Simulation summary

Sr2Y2Hf2O9 (space group #165) was studied in PBEsol ΔSCF, scaled to measurement, where its estimated energy of Ce³⁺'s lowest 4f-5d absorption equals 3.07 eV.

CuAg3In (space group Pnma) was studied in r2SCAN, where its magnetic moment equals 0.00 μB per atom.

Within r²SCAN+rVV10, Ag2HgGeTe4 (space group I-4) is found to have an energy of the cheapest swap of two unlike atoms of 0.14 eV.

InGe2Bi (space group I-42d) was studied in r²SCAN+rVV10, where its formation energy equals 0.17 eV per atom.

Within r²SCAN+rVV10, a neutral selenium vacancy defect in Cs2Pt3Se4 (space group #69) (Se-rich) is found to have a formation energy of 2.68 eV.

Tl3F5 (space group #62) was studied in r2SCAN, where its density equals 8.38 g/cm³, its energy above competing phases equals -23 meV/atom and its cohesive energy equals 3.34 eV/atom.

Within the study of a defect in DD-RSH-CAM (in r²SCAN's lattice), zinc-site lithium in Zn3BeS4 (space group #160) is found to have a defect's donor level by DD-RSH-CAM, below the conduction-band bottom of 3.98 eV, a defect's acceptor level by DD-RSH-CAM, above the valence-band top of 0.62 eV and a defect's deepest level by DD-RSH-CAM, from the nearer band edge of 0.62 eV.

Within r2SCAN, Hf4GaC2 (space group #63) is found to have a density of 12.19 g/cm³, an energy above competing phases of 35 meV/atom, a cohesive energy of 7.05 eV/atom and a states at Fermi level of 0.41 per eV per atom.

the Ti4SnSe8(0001) surface (space group #164) was studied in RPBE (remark: relaxed again to a volume 8% larger than its try's), where its adsorption energy of H by RPBE equals 0.58 eV.

the Mg4HgS5(100) surface (space group #36) was studied in r²SCAN+rVV10, where its semilocal ionisation energy equals 6.61 eV and its semilocal electron affinity equals 3.83 eV.

In2AlP3 (space group #119) was studied in r2SCAN, where its formation energy equals -0.48 eV per atom.

the Hg3OCl4(100) surface (space group #198) was studied in DD-RSH-CAM, as a correction to r²SCAN+rVV10 (remark: about 0.5 eV more on a face of like energy), where its electron affinity by DD-RSH-CAM equals 4.81 eV and its ionisation energy by DD-RSH-CAM at the most stable face equals 8.73 eV.

La5Ir2 (space group #15) was studied in r2SCAN (remark: the magnetic order is undecided), where its magnetic moment equals 0.05 μB per atom.

Within HSE06, LiScO2 (space group R-3m) is found to have a theoretical band gap of 5.65 eV.

Within r²SCAN+rVV10, GaSiTe (space group #166) is found to have a density of 4.69 g/cm³, an energy above competing phases of 25 meV/atom and a cohesive energy of 3.70 eV/atom.

the ZrSe2(100) surface (space group #227) was studied in RPBE, where its adsorption energy of H by RPBE equals 0.31 eV.

MgHgTe2 (space group #160) was studied in the study of doping limits (r²SCAN+rVV10, against HSE06's band edges), where its p-type doping limit above the valence-band top equals 0.04 eV.

Within r2SCAN, CoNi3Si8 (space group Pm-3m) is found to have a density of 4.98 g/cm³, an energy above competing phases of -18 meV/atom, a cohesive energy of 5.07 eV/atom and a states at Fermi level of 0.14 per eV per atom.

A neutral tellurium vacancy defect in InTe (space group #194) was studied in r²SCAN+rVV10, where its change of the net moment by a vacancy equals 0.00 μB.

Within the study of doping limits (r²SCAN, against HSE06's band edges), Ba2GeO4 (space group Pna21) is found to have a p-type doping limit above the valence-band top of 1.30 eV.

LiCa2Pd3 (space group #166) was studied in r2SCAN, where its magnetic moment equals 0.00 μB per atom.

TiPd5Ge (space group P4/mmm) was studied in r2SCAN, where its volume equals 15.4 Å³ per atom.

Within r2SCAN, the (10-11) surface of hcp Hf (space group P63/mmc) is found to have a surface energy of 1.98 J/m².

Rb2ZnGeSe4 (space group #121) was studied in the study of doping limits (r²SCAN, against HSE06's band edges), where its n-type doping limit below the conduction-band bottom equals 1.29 eV, its p-type doping limit above the valence-band top equals 0.22 eV and its higher doping limit equals 1.29 eV.

Within RPBE, the Mn3SiC(130) surface (space group #63) is found to have an adsorption energy of H by RPBE of -0.53 eV, an adsorption energy of N by RPBE of -0.16 eV and an adsorption energy of H less that of N by RPBE of -0.364 eV.

Within r²SCAN with independent particles and B3LYP's gap, at 589 nm, Cu16InAl15Se24S8 (space group #1) (gap: own, wavelength: 589, thickness: 500) is found to have a refractive index at 589 nm, if that lies below the direct gap of 2.56 and a birefringence at 589 nm, if that lies below the direct gap of 0.039.

Within r²SCAN+rVV10, ErBiO3 (space group #161) is found to have a formation energy of -2.64 eV per atom.

Within r2SCAN, a neutral bismuth vacancy defect in RbAgBi2O4 (space group #12) (Bi-rich) is found to have a formation energy of 5.10 eV.

Within r2SCAN, SrTa2Nb2O6 (space group #123) is found to have a volume of 12.7 Å³ per atom.

Within r2SCAN, the HgMoO4(001) surface (space group #15) is found to have a surface energy of 0.45 J/m².

the MnNi7(111) surface (space group #225) was studied in the study of adsorption in BEEF-vdW (on RPBE's structures), where its spread of the adsorption energy of H over BEEF-vdW's ensemble equals 0.08 eV, its spread of the adsorption energy of S over BEEF-vdW's ensemble equals 0.14 eV and its spread of the adsorption energy of H less that of S over BEEF-vdW's ensemble equals 0.10 eV.

Within PBEsol, TiAsTe (space group Immm) is found to have a density of 7.10 g/cm³, an energy above competing phases of -50 meV/atom and a states at Fermi level of 0.12 per eV per atom.